Simulation summary

* PbSi7 (space group Cm): GFN1-xTB (tight binding) atomic volume 24 A^3/atom
* Sr2CaMoO6 (space group Fm-3m), at 1.5 GPa: GGA-PBEsol atomic volume 14 A^3/atom [lab value: Sr2CaMoO6 (P21/c) at ambient pressure: volume 13.79 Å³/atom (diffraction)]
* face-centered cubic Co: r²SCAN atomic volume 11 A^3/atom [lab value: volume 11.13 Å³/atom (diffraction)]
* In2CuLiSe4 (space group I-4): PET-OMat-S (machine-learned potential) atomic volume 26 A^3/atom
* 8H-ZnS, +1% uniaxial strain along [0001]: SevenNet-l3i5 (machine-learned potential) atomic volume 20 A^3/atom [lab value: unstrained ZnS (8-layer polytype, P63mc): volume 19.71 Å³/atom (diffraction)]
* 2H-GaAgO2: GGA-PBE atomic volume 13 A^3/atom [lab value: GaAgO2 (Pna21): volume 13.59 Å³/atom (293 K, diffraction)]
* NbZrN2 (space group P-6m2): LDA atomic volume 11 A^3/atom
* MoSiC2 (space group R3m): GGA-PBE atomic volume 12 A^3/atom
* Ca3SSe2 (space group P3m1): PET-MAD-S 1.6+D3(BJ) (machine-learned potential) atomic volume 25 A^3/atom
* InGaN2 (space group Pmc21), -0.75% uniaxial strain along [010]: GGA-PBEsol atomic volume 13 A^3/atom
* GeBiSbS4 (space group I-4m2): GGA-PBEsol atomic volume 23 A^3/atom
* Ni4Co3Fe3 (space group P4mm), +2% uniaxial strain along [001]: SevenNet-0 (machine-learned potential) atomic volume 11 A^3/atom
* Mn4CdS5 (space group R-3m), +1.5% biaxial strain in the (0001) plane: GGA-PBEsol atomic volume 16 A^3/atom
* FePtPd2 (space group Fm-3m), at 8 GPa: PET-OMat-S (machine-learned potential) atomic volume 14 A^3/atom
* TlCl (space group Pm-3m): GGA-PBEsol atomic volume 27 A^3/atom [lab value: volume 29.68 Å³/atom (diffraction)]
* ZnAu2SiH8 (space group P3m1): PBE+D3(BJ) atomic volume 13 A^3/atom